r2SCAN meta-GGA predicts that Ca5Se4Te (I4/m) has an average volume per atom of 27.4 Å³ per atom.
HSE06 hybrid DFT predicts that Sn2Ag (Fm-3m) (ε_biax = +0.8% in the (111) plane) has a calculated band gap of 0.00 eV.
HSE06 hybrid DFT predicts that Cd2AsI (I-42d) (1 GPa) has a ΔV/V of -3.039 %.
PET-MAD-S 1.6 (machine-learned potential) predicts that CuPd (C2/m) (in the PdAu lattice) (remark: without LO-TO splitting) has a maximum zone-center phonon frequency (no LO-TO splitting) of 124 cm-1.
HSE06 hybrid DFT predicts that Al5IrTi (P4/mmm) (remark: without LO-TO splitting) has a maximum zone-center phonon frequency (no LO-TO splitting) of 370 cm-1.
HSE06 hybrid DFT predicts that K4H2ClBr (P2/m) has a calculated band gap of 4.63 eV.
MACE-MPA-0 (machine-learned potential) predicts that V2ZnTe4 (C2/m) has a lowest optical-branch frequency at the BZ center (negative for an imaginary mode) of 34.78 cm-1.
HSE06 hybrid DFT gives CuLiNaPS4 (I-4) ((001) plane strained biaxially by +1.6%, remaining dimensions unchanged) a calculated band gap of 3.26 eV.
r²SCAN+SOC predicts that BaSi (Pnma) has an enthalpy of formation of -0.52 eV atom⁻¹. As measured, BaSi (Cmcm) has a formation enthalpy of -100.2 kJ/mol (powder, Knudsen effusion vapour pressures).
HSE06 hybrid DFT gives IrVNb2 (Ama2) a calculated band gap of 0.00 eV.
GGA-PBEsol predicts that Ta2CB (P-6m2) has a lowest optical-branch frequency at the BZ center (negative for an imaginary mode) of 170.4 cm-1, a phonon contribution to the basal-plane electrical resistivity at room temperature of 39.51 uOhm cm, an e-ph resistivity at room temperature (I ∥ c) of 6.266 uOhm cm, a λe-ph of 0.404 and a mean free path of electrons at room temperature of 11.99 nm.
HSE06 hybrid DFT gives ZnAg2SiS2Te2 (Fmm2) an enthalpy of formation of -0.38 eV atom⁻¹.
DFT-LDA predicts that Ni2FeTe4 (C2/m) has a density of states within about 0.2 eV of the Fermi energy of 0.827 states/eV per atom.
HSEsol gives α-NaFeO2-type HfSrN2 (ε_biax = -1% in the (0001) plane) a calculated lowest direct band-gap energy E_dir of 1.721 eV.
HSE06 hybrid DFT gives Sr2NiO2F2 (I4/mmm) (remark: doubtful) a calculated lowest direct band-gap energy E_dir of 2.510 eV.
MACE-MPA-0 (machine-learned potential) gives AlCo2La2Si (P4mm) (remark: without LO-TO splitting) a maximum zone-center phonon frequency (no LO-TO splitting) of 306 cm-1.
optB88-vdW gives TaTi2GeSi5 (C2) a calculated band gap of 0.00 eV.
r²SCAN+D3(BJ)+SOC gives IrTa2 (I4/mmm) a density of states within about 0.2 eV of the Fermi energy of 0.787 states/eV per atom and an average band velocity magnitude at EF of 5.222 10⁵ m/s.
DFT-LDA predicts that InScRb2I2Br4 (P-1) (remark: doubtful: it includes the strain energy of another functional's geometry) has a formation energy referenced to the R-3 phases of Rb2ScInI6 and Rb2ScInBr6 of -7.240 meV per atom.
GGA-PBEsol predicts that LiIr2Zr (P4/mmm) has an enthalpy of formation of -0.51 eV atom⁻¹.
GGA-PBEsol gives ZnMg2O3 (Cc) a calculated band gap of 2.35 eV.
HSE06 hybrid DFT gives LaMgNi2Ga2 (P-3m1) a calculated band gap of 0.00 eV.
rSCAN gives Mo2CaO4 (I4_1/amd) (remark: doubtful: it includes the strain energy of another functional's geometry) an enthalpy of formation of -2.24 eV atom⁻¹.
HSE06 hybrid DFT predicts that W2Y2S9 (P-1) has a calculated band gap of 1.07 eV.